Simulation summary

CoP (space group Pnma), (001)-oriented surface, film thickness 5.5 Å by PBE => work function Φ 4.99 eV
TaMoS4, P incorporated on the S sublattice (next to 1 Mo and 2 Ta) in a sheet, 6.25% P-doped by PBE (remark: doubtful) => work function Φ 5.93 eV
rock-salt YSb, (001)-oriented surface, film thickness 18.3 Å by PBEsol => work function Φ 4.25 eV
Pd3CuSn4 (space group P-3m1), (10-10)-oriented surface, film thickness 3.6 Å by PBE => work function Φ 4.42 eV
NbWS2Se2 (space group Cm), two-dimensional crystal, 2 layers thick by PBE+D3(BJ) => work function Φ 5.66 eV
CoRu (space group R-3m), (11-20) surface, 5.2 Å film by LDA => work function Φ 4.55 eV
Fe2CoNiB2 (space group Fmm2), (110)-oriented surface, film thickness 3.6 Å by r²SCAN => work function Φ 4.37 eV
ordered Sc0.8In0.2N (space group C2/m), (100)-oriented surface, film thickness 9.2 Å by LDA => work function Φ 3.81 eV
BaPb (space group Cmcm), (100)-oriented surface, film thickness 10.6 Å by PBE => work function Φ 2.69 eV
MoP (space group P-6m2), (11-20) surface, 9.6 Å film by PBEsol => work function Φ 4.60 eV
Zr2BC (space group R-3m), (10-10)-oriented surface, film thickness 4.8 Å by PBE => work function Φ 3.50 eV
Pd, (111)-oriented surface, film thickness 17.9 Å by r²SCAN => work function Φ 5.21 eV [experiment: work function 5.67 eV ((111) face, from a review of measurements)]
MnP-type NiGe, (010)-oriented surface, film thickness 5.2 Å by r²SCAN => work function Φ 4.55 eV
Co2PdNi2 (space group I4mm), (110)-oriented surface, film thickness 5.3 Å by LDA => work function Φ 5.21 eV
MoGeSi (space group I4mm), (110) surface, 9.2 Å film by PBE => work function Φ 4.23 eV
Pt2Ga3, (0001) film, about 10 Å thick, with Al for the outermost Ga by PBEsol => work function Φ 4.16 eV
L12 Cu3Au (space group Pm-3m), (111) surface, 4.3 Å film by PBEsol (remark: doubtful: the k-mesh, or the interpolation on it, may be too coarse) => work function Φ 5.05 eV
HfTiGeSi3 (space group C2), (100) surface, 4.3 Å film by PBE => work function Φ 4.23 eV
ScGa (space group Pm-3m), (110)-oriented surface, film thickness 9.5 Å by LDA => work function Φ 3.97 eV
Sr2AgO4 (space group I4/mmm), (001)-oriented surface, film thickness 12.5 Å by AM05 => work function Φ 3.79 eV
TiS2 (space group P-3m1), sheet, 4 layers by r²SCAN => work function Φ 5.95 eV
Al2Cu (space group Immm), (110)-oriented surface, film thickness 11.3 Å by LDA => work function Φ 4.19 eV
HfZrS2Te2, P substituting for S (next to 2 Hf and 1 Zr) in a sheet, 1 in 12 by r²SCAN (remark: doubtful: the k-mesh, or the interpolation on it, may be too coarse) => work function Φ 5.16 eV
LaB12 (space group Fm-3m), (001) surface, 7.6 Å film by r²SCAN => work function Φ 4.67 eV
Ni (space group Fm-3m), (001) surface, 8.7 Å film by revPBE => work function Φ 4.79 eV [experiment: work function 5.22 eV ((001) face)]
MnB2 (space group P6/mmm), (11-20)-oriented surface, film thickness 4.5 Å by PBE (remark: not the ground state) => work function Φ 5.58 eV [experiment: MnB2 (P6/mmm): work function 4.14 eV (thermionic emission)]
GaScO3 (space group P3m1), sheet, 2 layers by r²SCAN+rVV10 (remark: doubtful) => work function Φ 4.23 eV
hcp Ag (space group P63/mmc), (0001)-oriented surface, film thickness 4.8 Å by PBE => work function Φ 4.55 eV [experiment: Ag (phase not stated): work function 4.5 eV (approximate value, before Cs deposition)]
FeCl2 (space group R-3m), sheet, 1 layer by rev-vdW-DF2 => work function Φ 5.68 eV
IrCoSi2 (space group P21), (100)-oriented surface, film thickness 13.7 Å by PBE => work function Φ 4.78 eV
L12 ZrIr3 (space group Pm-3m), (111)-oriented surface, film thickness 9.2 Å by PBE+SOC => work function Φ 4.63 eV
AuCuIn (space group Cmcm), (001)-oriented surface, film thickness 6.8 Å by PBE => work function Φ 4.50 eV